DFT results

Formula; Symmetry; System; Method; Remark; Result; measured
InGaSe2; R3m, #160; sheet, 3 layers; PBE+D3(BJ); doubtful; EA 4.8 eV; -
Sc2O3; R3m, #160; -; DFT-PBEsol; -; volume per atom 12 Å^3/atom; Sc2O3 (Ia-3): volume = 11.92 Å³/atom (diffraction)
Hf3As2S3; P-62m; neutral As vacancy, 24-atom cell; optB88-vdW; doubtful: the average over energy may be far from the value at the Fermi level itself, and can even change the other way; density of states N(E) averaged over approximately E_F ± 0.4 eV 0.228 states/eV per atom; -
zinc-blende InSb; -; (110) slab, 18.8 Å film; PET-MAD-S 1.6 (machine-learned potential); -; surface energy σ 0.5 J m⁻²; -
2H-Ge; -; (11-20) slab, 4.0 Å film, hydrogen-capped; PBE+rVV10L; -; E_vac − E_VBM 5.4 eV; -
ZnO; F-43m; -; HSE06@PBE; -; computed smallest direct gap 2.452 eV; band gap = 3.27 eV (zinc blende)
ZnGa2Se4; I-4, #82; Sb replacing Zn, under +3% of biaxial strain in the (001) plane, 1 in 5; MACE-MPA-0 (machine-learned potential); -; substitutional energy 1.8 eV; -
Ru2CuAl6; C2/m, #12; (100) slab, 16.7 Å film; WC; -; density of states N(E) averaged over approximately E_F ± 0.2 eV 0.320 states/eV per atom; -